Calculated properties

crystal & symmetry & method & volume [Å³/atom] & expt. \\
\hline
BaGeS2 & Pm, monoclinic & PBEsol & 25.4 & - \\
CsYW2O8 & P-3m1, trigonal & r2SCAN & 21.5 & - \\
Ag4SnIn & P4/mmm & r²SCAN+SOC & 19.5 & - \\
AgAsO3 & C2/m, monoclinic & PBEsol & 12.2 & AgAsO3 (Pca21): volume 13.57 Å³/atom (diffraction) \\
Ga2Si2O7 & C2/m, monoclinic & PBEsol & 10.4 & - \\
LiCaRuGa3 & R3m & HSE06 & 17.6 & - \\
Ta2Al3Sn & Fmmm, orthorhombic & HSE06 & 21.7 & - \\
CsPOBrCl3 & P1, triclinic & PET-OMAD-S (machine-learned potential) & 29.0 & - \\